C9H6CrO3 (P21/m): calculated and measured properties

Formation energy
- experiment: -441.4 kJ/mol, or -0.2408 eV/atom (formation enthalpy)
- calculated, r2SCAN+rVV10: -0.285 eV/atom

Volume
- experiment: 11.10 Å³/atom (100 K, diffraction)
- calculated, HSE06+D3: 11.16 Å³/atom
- calculated, r2SCAN+rVV10: 10.41 Å³/atom
- calculated, r2SCAN+D3(BJ): 10.73 Å³/atom
- calculated, LDA: 9.962 Å³/atom
- calculated, PET-OMat-S+D3(BJ) (machine-learned potential): 11.15 Å³/atom
- calculated, rVV10: 10.76 Å³/atom